DFT results

A neutral Ta antisite on the vanadium site in tetragonal TaV2Mn3 [No. 123] (24-atom host supercell) was studied in DFT-r2SCAN, where its electronic density of states near the Fermi level (within about 0.4 eV) equals 0.362 states/eV per atom. Within r2SCAN+rVV10, the (10-10) surface of PdNi5 [P-3m1] (11.0 Å film) is found to have an electronic density of states near the Fermi level (within about 0.2 eV) of 1.005 states/eV per atom, a degree of spin polarisation around E_F of -70.50 % and a maximum local spin moment of 1.009 μB. A neutral Nb antisite on the Zr site in hexagonal ZrNb2N3 [No. 187] (48-atom host supercell) was studied in DFT-r2SCAN, where its average outward breathing displacement of the defect's nearest neighbours equals -0.028 Å and its maximum host-atom displacement equals 0.029 Å. A neutral Li vacancy in tetragonal ordered K0.5Na0.5LiS [No. 99] (24-atom host supercell) was studied in HISS, where its computed largest gap near E_F equals 3.443 eV, its computed HOMO-LUMO gap equals 0.412 eV, its total magnetic moment per cell equals 1 μB and its maximum local spin moment equals 0.337 μB. Within DFT-HSE06, the (10-10) face of hexagonal Sc3ZnAl3Ge2 [No. 189] (film thickness 17.6 Å) is found to have a computed band gap of 0.00 eV. The (110) face of tetragonal Mn3Au4 [No. 139] (film thickness 11.7 Å) was studied in GAM (remark: not the ground state), where its vacuum work function equals 4.42 eV. The (100) surface of V4Ru4Ir5 [I4/m] (9.7 Å film) was studied in DFT-HSE06 (remark: doubtful: it includes the strain energy of another functional's geometry), where its surface energy equals 3.44 J/m^2. Within DFT-r2SCAN, a neutral Pt vacancy (next to 5 Ni and 7 Pt) in monoclinic Pt7Ni5 [No. 10] (in the platinum-rich limit, using a cell of 24 atoms) is found to have a defect formation enthalpy ΔH_f of 1.28 eV. Within DFT-HSE06, monoclinic Sr4Cu2Al3 [No. 12] is found to have an electronic density of states near the Fermi level (within about 0.2 eV) of 0.507 states/eV per atom. Within DFT-HSE06, O substituting for F (4-fold site) in Rb2KMnF6 [I4/m] (1 in 18) is found to have a cell length a of 6.183 Å, a c lattice constant of 9.177 Å, an avg. dopant–NN distance of 1.678 Å and a ΔV_atom/V_atom of -0.967 %. Within DFT-HSE06, the (001) surface of AgBO2 [C2/c] (5.7 Å film) is found to have an average nearest-neighbor distance ⟨d_NN⟩ of 1.560 Å, a slab thickness between the outermost nuclei of 5.102 Å and a minimum distance between any two atoms of 1.287 Å. A Si dopant on a Ge site (next to 1 Ni, 3 Ru and 5 Ti) in orthorhombic Ti2RuNiGe2 [No. 31] (1 out of 8) was studied in DFT-r2SCAN, where its electronic density of states near the Fermi level (within about 0.4 eV) equals 0.630 states/eV per atom. Within DFT-PBEsol, monoclinic Ni3Al2ZnGa [No. 12] is found to have a formation energy of -0.43 eV per atom. The (110) face of tetragonal V5CoPt4 [No. 123] (film thickness 5.6 Å) was studied in DFT-r2SCAN, where its electronic density of states near the Fermi level (within about 0.2 eV) equals 1.067 states/eV per atom. A neutral Al vacancy in tetragonal NbPd5Al [No. 123] (28-atom host supercell) was studied in SG4, where its electronic density of states near the Fermi level (within about 0.4 eV) equals 0.265 states/eV per atom. Within r2SCAN+rVV10, a neutral H interstitial in tetragonal LaYPd2 [No. 123] (32-atom host supercell) is found to have an electronic density of states near the Fermi level (within about 0.4 eV) of 0.707 states/eV per atom. monoclinic MnCoFePt5Pd2Ni2 [No. 6] was studied in DFT-HSE06, where its computed band gap equals 0.00 eV. A Li dopant on a K site in monoclinic potassium trivanadate [No. 11] (1 out of 4) was studied in DFT-PBEsol, where its computed largest gap near E_F equals 2.019 eV and its computed HOMO-LUMO gap equals 2.019 eV. In experiments on undoped KV3O8 (P21/m), the band gap is 1.91 eV (powder, diffuse reflectance). The (001) face of tetragonal Ba2HfO4 [No. 139] (film thickness 13.3 Å) was studied in DFT-PBEsol, where its ionization energy equals 3.82 eV. Within DFT-r2SCAN, a Bi dopant on a S site (site 5 of 6) in trigonal HgZn5S6 [No. 156] (1 out of 24) is found to have a substitutional energy of 3.72 eV. A neutral Zr vacancy (17-fold site) in Zr5Sn3S [P63/mcm] (36-atom cell) was studied in HISS, where its electronic density of states near the Fermi level (within about 0.4 eV) equals 0.362 states/eV per atom. Within DFT-HSE06, 2H-ScCuO2 is found to have a computed largest gap near E_F of 3.665 eV and a computed HOMO-LUMO gap of 3.665 eV. In experiments on ScCuO2 (phase not stated), the optical gap is 3.3 eV. Within DFT-r2SCAN, a neutral Co vacancy in double perovskite Ba2CoReO6 (40-atom host supercell) (remark: not the ground state) is found to have an average outward breathing displacement of the defect's nearest neighbours of 0.069 Å and a maximum host-atom displacement of 0.071 Å. Within DFT-r2SCAN, the (311) face of L12 Fe3Ge (film thickness 4.3 Å) (remark: doubtful: the cells may differ in a second way, such as a distortion that only some of them made, so their differences needn't come from the stated change) is found to have a net magnetic moment μ of 2.06 μB/atom. Within DFT-HSE06, rhombohedral titanium monoaluminide [No. 166] (remark: doubtful: it includes the strain energy of another functional's geometry) is found to have a formation energy of -0.10 eV per atom. Experimentally, TiAl (γ, P4/mmm) has a formation enthalpy of -75.32 kJ/mol, or -0.3903 eV/atom (300 K). Fe substituting for Mg in chalcopyrite MgSiAs2 [I-42d] (1 in 10) was studied in DFT-r2SCAN, where its total magnetic moment per cell equals 4 μB and its maximum local spin moment equals 3.353 μB. The (11-20) face of rhombohedral ZrInSeS [No. 160] (film thickness 7.2 Å) was studied in DFT-PBEsol, where its vacuum work function equals 4.22 eV. Within r2SCAN+D3(BJ)-ATM, an Ag dopant on a Pd site (next to 4 Cu, 4 Mg and 6 Pd) in tetragonal Mg4Pd5Cu [No. 123] (1 out of 20) is found to have a substitutional energy of 0.83 eV. Within DFT-HSE06, a neutral Mo vacancy (next to 8 Mo) in NbW2Mo5 [I4/mmm] (32-atom cell, from the pure elements) (remark: doubtful: it includes the strain energy of another functional's geometry) is found to have a defect formation enthalpy ΔH_f of 4.57 eV. The (110) face of tetragonal TaAu2Cu [No. 99] (film thickness 8.1 Å) was studied in r2SCAN+SOC (remark: doubtful: it includes the strain energy of another functional's geometry), where its surface energy equals 1.73 J/m^2. Within SG4, tetragonal La5CoIn [No. 123] is found to have an atomic volume of 28.1 Å³ per atom. orthorhombic Co4ZrNbGe4 [No. 65] was studied in HISS+SOC, where its computed band gap equals 0.00 eV.